Calculated properties

At the HSE06 level, triclinic MgZn<sub>5</sub>Ge<sub>3</sub>O<sub>12</sub> [P1, No. 1] shows a calculated electronic band gap of 4.25 eV.
At the r2SCAN level, monoclinic K<sub>2</sub>PbSeTe [P2<sub>1</sub>/m, No. 11] shows a calculated electronic band gap of 1.35 eV.
According to PBEsol+DMFT, BaCoSe2O8 [C2/m] has a calculated electronic band gap of 2.90 eV.
At the TM level, the (11-20) surface of KTiS2 [R3m] (7.1 Å film) shows a calculated electronic band gap of 0.24 eV.
At the r²SCAN+D3(BJ)-ATM level, the (001) surface of CuPdBiSe3 [P212121] (20.0 Å film) shows a calculated electronic band gap of 0.68 eV.
According to MS-B86bl, the (100) surface of TaGa2Al [I4/mmm] (15.2 Å film) has a calculated electronic band gap of 0.00 eV.
In the lab, bulk PbSe0.5Te0.5 (alloy, Fm-3m) shows a band gap of 0.3 eV (300 K, optical gap). At the r2SCAN level, a (101)-oriented surface of tetragonal Pb<sub>2</sub>SeTe [I4<sub>1</sub>/amd, No. 141] (11.2 Å film) shows a calculated electronic band gap of 1.08 eV.
According to MS1, WPd4 [I4/m] has a calculated electronic band gap of 0.00 eV.
According to r²SCAN+SOC, orthorhombic TiRh<sub>2</sub> [Pnma, No. 62] has a calculated electronic band gap of 0.00 eV.
At the DSH level, K3NbO2Se2 [Fmm2] shows a calculated electronic band gap of 5.20 eV.
According to r2SCAN, monoclinic La<sub>8</sub>Sb<sub>4</sub>AsS<sub>3</sub> [C2/m, No. 12] has a calculated electronic band gap of 0.00 eV.
According to HSE06, a (110)-oriented surface of cubic RuPdP [F-43m, No. 216] (9.8 Å film) has a calculated electronic band gap of 0.00 eV.
According to PBEsol, the (100) surface of MgHg2Zn2Te5 [I-4m2] (8.9 Å film) has a calculated electronic band gap of 1.03 eV.
According to HSE06, a (100)-oriented surface of monoclinic Pb<sub>4</sub>AsI<sub>5</sub> [C2/m, No. 12] (9.6 Å film) has a calculated electronic band gap of 1.40 eV.
According to HSE06, a (010)-oriented surface of monoclinic Mg<sub>2</sub>Cd<sub>2</sub>S<sub>3</sub>Se [Cm, No. 8] (6.2 Å film) has a calculated electronic band gap of 3.32 eV.
At the r2SCAN level, a (100)-oriented surface of tetragonal V<sub>2</sub>MoAu [P4/nmm, No. 129] (9.2 Å film) shows a calculated electronic band gap of 0.00 eV.